Al3P2Sb (P3m1), -0.8% uniaxial strain along [11-20] / DFT (r2SCAN) / average volume per atom 23.1 Å³/atom
InP / Vashishta (force field) / average volume per atom 25.3 Å³/atom; vs lab value: volume = 25.03 Å³/atom (diffraction)
SrMgS2O8 (R-3) / DFT (r2SCAN) / lowest zone-center optical phonon frequency (negative if imaginary) 102.7 1/cm
HfWSe2Te2 (P3m1) / r²SCAN+rVV10 / average volume per atom 25.3 Å³/atom
Y3GaAlN5 (R3m) / PET-OMat-S (machine-learned potential) / lowest zone-center optical phonon frequency (negative if imaginary) 36.00 1/cm
BaSrSb2O4Cl2 (Amm2) / GAM / average volume per atom 21.2 Å³/atom
Ca3STe2 (I4/mmm) / DFT (r2SCAN) / crystal density 3.810 g/cm3 / mean nearest-neighbour (NN) spacing 2.971 Å / unit-cell edge length a 4.388 Å / unit-cell parameter c 18.45 Å / average of the 6 shortest interatomic distances from the Ca site 3.097 Å
In2Al2N3Sb (Cm) / PET-MAD-S 1.6 (machine-learned potential) / Hill-averaged shear modulus G_H 38.70 GPa / E_VRH 102.3 GPa / Poisson's ratio (Voigt–Reuss–Hill average) 0.322 / polycrystalline P-wave velocity 5.158 km/s / polycrystalline shear wave velocity 2.643 km/s / Θ_D (elastic) 344.4 K
PtSiS3 (C2/m) / rVV10 / average volume per atom 21.4 Å³/atom
InAl2NAs2 (P3m1) / PET-OMAD-S (machine-learned potential) / lowest zone-center optical phonon frequency (negative if imaginary) 48.12 1/cm
RbNaH2Cl4 (I422) / PBEsol+D3(BJ) (remark: without LO-TO splitting) / highest Γ-point phonon frequency 1251 1/cm
Ca2AlGeP (P21/m) / hybrid DFT (HSE06) (remark: doubtful: it includes the strain energy of another functional's geometry) / formation energy per atom -0.83 eV atom⁻¹
Ga6PAs5 (P3m1) / DFT-PBEsol / lowest zone-center optical phonon frequency (negative if imaginary) 38.45 1/cm
Ca2AuIn3 (Cm) / PET-OMat-S (machine-learned potential) / Hill-averaged shear modulus G_H 19.24 GPa / E_VRH 50.63 GPa / Poisson's ratio (Voigt–Reuss–Hill average) 0.315 / polycrystalline P-wave velocity 3.297 km/s / polycrystalline shear wave velocity 1.712 km/s / Θ_D (elastic) 192.1 K
PdIrGe2 (Pmc21) / r²SCAN+rVV10 / average volume per atom 15.7 Å³/atom
Cs2NaIrCl6 (Fm-3m), -0.8% uniaxial strain parallel to [110] / r²SCANh / computed direct gap E_g,dir 2.820 eV
CsNaY2Se4 (P-6m2) / hybrid DFT (HSE06) / computed E_gap 2.72 eV
SrAg2PbGe (Imm2) / DFT-PBEsol / Θ_D (elastic) 207.0 K
SrPdO3 (P6322) / SevenNet-0 (machine-learned potential) / K_0 82 GPa
CsRb4I4Cl (Immm) / optB88-vdW (remark: doubtful: it includes the strain energy of another functional's geometry) / formation energy per atom -1.91 eV atom⁻¹
PbGe4 (R3m) / hybrid DFT (HSE06) / near-Fermi-level density of states (DOS, window half-width ≈ 0.2 eV) 0.070 states/eV per atom
AgIn2NiBiSb (C2), at 2 GPa / GAM / computed E_gap 0.00 eV
Ag2Ga2GeO6 (C2/m) / HISS / computed E_gap 3.33 eV
2H-SnS2 (P-3m1), -1% uniaxial strain parallel to [1-100] / r²SCAN+D3(BJ) / ⟨ε_⊥⟩ 0.278 %
zinc-blende GaN / DFT (LDA) / computed E_gap 1.77 eV; vs lab value: band gap = 3.3 eV (zincblende, 0 K)
TaMnIrAl (F-43m) / hybrid DFT (HSE06) / lowest zone-center optical phonon frequency (negative if imaginary) 178.8 1/cm
Ba2Rh2Ga (R-3m) / r²SCAN+SOC / computed E_gap 0.00 eV
TiSe2I2 (C2/m), with the lattice vectors of ZrSe2I2 / PET-OMat-S+D3(BJ) (machine-learned potential) (remark: without LO-TO splitting) / highest Γ-point phonon frequency 321 1/cm
HfIr3 (Pm-3m) / TPSS / near-Fermi-level density of states (DOS, window half-width ≈ 0.2 eV) 0.683 states/eV per atom / Fermi velocity averaged over the Fermi surface 4.936 10⁵ m/s
Mo3WO12 (Cm), at 2 GPa / DD-r²SCANH / computed E_gap 2.86 eV
Hg7Se3Te4 (R3m) / PET-MAD-S 1.6 (machine-learned potential) / elastic constant C44 9.99 GPa / Poisson's ratio (Voigt–Reuss–Hill average) 0.372 / polycrystalline P-wave velocity 2.699 km/s / polycrystalline shear wave velocity 1.219 km/s / Θ_D (elastic) 127.6 K
Cs2H2FBr3 (Fmm2) / optB88-vdW (remark: doubtful) / directionally averaged hole effective mass (harmonic mean) 0.937 m₀